Computed values

1. As1 Nb1 Ru1 (#216): HSE06 calculated band gap E_g 1.07 eV
2. Si1 Zn2 (#225), ε_biax = +2% in the (001) plane: LDA calculated band gap E_g 0.00 eV
3. As1 Cl6 Na1 Rb2 (#225): evGW0@r2SCAN calculated band gap E_g 5.33 eV
4. F5 Ga1 In2 (#107): QSGW calculated band gap E_g 5.52 eV
5. As2 Cr1 Hf1 (#164), ε_biax = +2% in the (0001) plane: HSE06 calculated band gap E_g 0.00 eV
6. Al3 As3 Ga2 Sb2 (#8), ε_biax = +0.5% in the (001) plane: HISS calculated band gap E_g 1.73 eV
7. La1 Lu1 O3 (#194): HSE06 calculated band gap E_g 4.72 eV [experiment: La1 Lu1 O3 (Pnma): optical gap 5.6 eV (at an unstated temperature, on a single crystal)]
8. zinc-blende Si0.5Ge0.5: WC calculated band gap E_g 0.48 eV [experiment: Si0.5Ge0.5 (alloy, amorphous): optical gap 1.45 eV (film, hydrogenated a-Si,Ge:H, about 50 at.% Ge, glow discharge, Tauc plot)]